MoO₅P [No. 85] / r²SCAN / a 6.207 angstrom / c-axis lattice parameter 4.233 angstrom / crystal density 4.214 g/cc / average nearest-neighbor distance 1.573 angstrom / average distance from Mo to the nearest atom 1.685 angstrom [experiment: a = 6.177, c = 4.293 Å, density 4.19 g/cm³ (single crystal, X-ray density, X-ray diffraction)]
α-GeS, atomically thin sheet, 3 monolayers / HSE06@PBE / VBM depth below vacuum 5.25 eV [experiment: GeS (orthorhombic (GeS-type, Pnma)): ionisation energy 5.7 eV (photoemission)]
CGe₅Si₂ [No. 156], (112̄0) surface, 7.5 Å slab / PET-OMAD-S (machine-learned potential) (remark: doubtful: the cells may differ in a second way, such as a distortion that only some of them made, so their differences needn't come from the stated change) / surface energy 0.59 J m-2
LaAuAl3 [I4mm], (100) surface, 6.5 Å film / PET-OMAD-S (machine-learned potential) / surface energy 1.13 J m-2
NbS₂Se₂Ta [No. 12], atomically thin sheet, 2 monolayers / PBE+D3(BJ) / density of states N(E) averaged over approximately EF ± 0.2 eV 0.512 states/eV per atom
GeO₄Zr [No. 88] / MACE-MPA-0 (machine-learned potential) / average volume per atom 10.9 A^3/atom [experiment: volume 10.41 Å³/atom (diffraction)]
S₄TaZr [No. 10], neutral V_S defect (next to 1 Ta and 2 Zr), 24-site supercell, all Δμ = 0 relative to the elemental phases / PET-MAD-S 1.6 (machine-learned potential) (remark: doubtful: it includes the strain energy of another functional's geometry) / ΔEf 3.32 eV
CuHfRuTi [No. 99], (110) surface, 4.4 Å slab / PBEsol / surface energy 1.95 J m-2
Mo₃S₅Se, Br_S defect (site 1 of 3) in a sheet, 5% Br doping / PBEsol (remark: doubtful) / workfunction 3.97 eV
orthorhombic PtSi [No. 62] / r²SCAN / enthalpy of formation -0.69 eV per atom [experiment: formation enthalpy -120 kJ/mol (298.15 K)]
wurtzite SiGe [P63mc] / HSE06@PBE / calculated band-gap energy 0.97 eV [experiment: Si0.5Ge0.5 (alloy, amorphous): optical gap 1.43 eV (film, hydrogenated a-Si,Ge:H, about 50 at.% Ge, magnetron sputtered, Tauc plot)]
CuPt-ordered AsGa₂P / PBE / calculated widest band gap in the vicinity of the Fermi level 0.703 eV / calculated E_LUMO − E_HOMO 0.703 eV [experiment: AsGa2P (alloy, F-43m): band gap 2.0 eV (300 K)]